Computed values

HSE06 gives Cu2ZnSnS4 (CZTS) in I-4 (-1.2% strain applied along the [110] axis) a theoretical lowest direct band-gap energy E_dir of 1.508 eV, an elastic strain energy of 0.859 meV atom⁻¹ and a uniaxial tensile stress (negative in compression) of -1.012 GPa. r2SCAN+rVV10 predicts that BiO2 in C2/c has a theoretical lowest direct band-gap energy E_dir of 1.638 eV. In the lab, it shows a band gap of 2.0 eV (powder).